Calculated properties

As measured, CrUO4 (Pbcn) has a volume of 12.09 Å³/atom (diffraction). At the HSE06 level, orthorhombic CrUO4 (Pbcn) shows a V/N of 12.1 Å3/atom.

At the HSE06+D3 level, tetragonal HgCd3Te4 (I-42m) shows a magnetization M of 0.00 Bohr magnetons per atom.

At the DD-r²SCANH with spin-orbit coupling level, Ga3SiCN3 (Pm) shows a computed bandgap of 4.32 eV.

According to HSE06, In8SbAs7 (F-43m) has a computed bandgap of 0.15 eV.